{"compound": "PdOs3Li3O8", "space_group": "#166", "method": "r2SCAN", "remark": "doubtful: two programs disagree under PBEsol", "density of states within about 0.4 eV of the Fermi level [states/eV per atom]": 0.330}
{"compound": "ordered Sc0.6Al0.4N", "space_group": "#12", "method": "PET-OMAD-S (machine-learned potential)", "energy of formation [eV per atom]": -1.7}
{"compound": "orthorhombic ZnGeN2", "space_group": "Pna21", "system": "+2% biaxial strain in the (001) plane", "method": "PBE", "hole mass (harmonic mean over directions) [m_e]": 0.376, "energy relative to the unstrained cell [meV/atom]": 10.05, "mean in-plane stress, positive in tension [GPa]": 6.773}
{"compound": "WSeTe", "system": "sheet", "method": "PBEsol", "energy of formation [eV per atom]": -0.2}
{"compound": "Ru2NbTi", "space_group": "#225", "system": "at 15 gigapascals", "method": "PBE", "lowest optical phonon at the zone centre (negative if imaginary) [cm⁻¹]": 195.2}
{"compound": "VThB4", "space_group": "#65", "method": "BLYP", "remark": "doubtful: it includes the strain energy of another functional's geometry", "energy of formation [eV per atom]": -0.6}
{"compound": "PbHfO4", "space_group": "#115", "method": "PBE", "volume [Å³ per atom]": 12}
{"compound": "GaSc4Y2N7", "space_group": "#160", "method": "PET-OMat-S (machine-learned potential)", "remark": "without LO-TO splitting", "top optical phonon [cm⁻¹]": 623}
{"compound": "ordered Ta0.5Nb0.5N", "space_group": "#150", "system": "uniaxial ε_[1-100] = +1.5%, ε_⊥ = 0", "method": "PBE", "density of states within about 0.4 eV of the Fermi level [states/eV per atom]": 0.122}
{"compound": "Ta2O5", "space_group": "#8", "experiment": "Ta2O5 (phase not stated): band gap = 3.9 eV", "method": "HSE06@PBE", "calculated band gap [eV]": 5.1}
{"compound": "HfZr3O8", "space_group": "Pmm2", "system": "+1.5% biaxial strain in the (010) plane", "method": "PBE", "longest distance from Hf to its first shell of neighbours [Å]": 2.078, "strain normal to the (010) plane [%]": -1.172}
{"compound": "trigonal Se", "space_group": "P3221", "experiment": "band gap = 1.8 eV (298 K)", "method": "HSE06", "calculated band gap [eV]": 1.1}
{"compound": "CuFeI4", "space_group": "Cm", "method": "rev-vdW-DF2", "lattice constant a [Å]": 7.076, "lattice constant b [Å]": 3.858, "lattice constant c [Å]": 13.22, "density [g/cm³]": 5.782, "mean distance to the nearest neighbour [Å]": 2.721, "β of the conventional cell [°]": 93.75}
{"compound": "SnReS2Se2", "space_group": "P3m1", "method": "LDA", "density of states within about 0.2 eV of the Fermi level [states/eV per atom]": 0.545}
{"compound": "ZrN", "space_group": "#225", "system": "using the TiN cell parameters", "experiment": "unstrained ZrN (cubic rocksalt, Fm-3m): bulk modulus = 249 GPa", "method": "PBEsol", "bulk modulus [GPa]": 674}
{"compound": "CdY2S4 thiospinel", "system": "at 1.5 gigapascals", "method": "r²SCAN+D3(BJ)-ATM", "remark": "without LO-TO splitting", "top optical phonon [cm⁻¹]": 351}
{"compound": "lithium-intercalated graphite (LiC6)", "method": "PBEsol", "lowest optical phonon at the zone centre (negative if imaginary) [cm⁻¹]": 235.7}
{"compound": "GaSe", "system": "sheet", "method": "PET-OMAD-S (machine-learned potential)", "mean in-plane Young's modulus of the sheet [N/m]": 64.80}
{"compound": "WMo2", "space_group": "P-3m1", "system": "+2.4% uniaxial strain along [0001], other dimensions held", "method": "PBEsol", "lowest optical phonon at the zone centre (negative if imaginary) [cm⁻¹]": 178.3}
{"compound": "L12 Al3Lu", "space_group": "#221", "method": "PBEsol", "density of states within about 0.2 eV of the Fermi level [states/eV per atom]": 0.339}
{"compound": "Ge7Si3", "space_group": "R3m", "system": "+1.6% biaxial strain in the (10-10) plane, other dimensions held", "method": "GFN1-xTB (tight binding)", "energy relative to the unstrained cell [meV/atom]": 6.205, "mean in-plane stress, positive in tension [GPa]": 2.498}
{"compound": "AlB2-type YB2", "space_group": "P6/mmm", "method": "PBEsol", "bulk modulus [GPa]": 173}
{"compound": "SnMnIn2Te4", "space_group": "#121", "system": "-1.6% (001) biaxial strain", "method": "PBEsol", "lattice constant a [Å]": 8.142, "lattice constant c [Å]": 6.894, "density [g/cm³]": 6.640, "mean distance to the nearest neighbour [Å]": 2.894, "shortest distance from Mn to its first shell of neighbours [Å]": 2.711, "longest distance from Mn to its first shell of neighbours [Å]": 2.711}
{"compound": "MoTaCN", "space_group": "#160", "method": "MACE-MPA-0 (machine-learned potential)", "energy of formation [eV per atom]": -0.5}
{"compound": "ZrGe2N4", "space_group": "R3m", "system": "+3% uniaxial strain along [0001]", "method": "PBEsol", "volume [Å³ per atom]": 11}
{"compound": "CdZnTe2", "space_group": "P3m1", "method": "SevenNet-0 (machine-learned potential)", "volume [Å³ per atom]": 33}
{"compound": "NbTa2HfN4", "space_group": "#187", "system": "+3.6% (0001) biaxial strain", "method": "r2SCAN", "density of states within about 0.2 eV of the Fermi level [states/eV per atom]": 0.301}
{"compound": "CoMo2", "space_group": "#225", "method": "MACE-MPA-0 (machine-learned potential)", "lowest optical phonon at the zone centre (negative if imaginary) [cm⁻¹]": 141.7}
{"compound": "Cd5SSe4", "space_group": "R3m", "method": "rSCAN", "mean electron mass [electron masses]": 0.10}
{"compound": "hexagonal close-packed Os", "system": "+3% (11-20) biaxial strain", "method": "r2SCAN", "remark": "without LO-TO splitting", "top optical phonon [cm⁻¹]": 173}
{"compound": "AlScYN3", "space_group": "#156", "system": "under uniaxial strain of -2.4% in the [1-100] direction", "method": "GW (G₀W₀@LDA)", "calculated smallest direct gap [eV]": 2.324}
{"compound": "zincblende HgSe", "experiment": "shear modulus = 14.8 GPa (isotropic average of measured elastic constants), C11 = 69 GPa (0 K, 10 MHz ultrasonic pulse-echo), C12 = 43.07 GPa (300 K, 10 MHz ultrasonic pulse-echo), C44 = 23.07 GPa (0 K, 10 MHz ultrasonic pulse-echo)", "method": "SCAN", "shear modulus (Hill average) [GPa]": 13.64, "Young's modulus (Hill average) [GPa]": 37.56, "elastic constant C11 [GPa]": 60.68, "elastic constant C12 [GPa]": 45.90, "elastic constant C44 [GPa]": 20.55}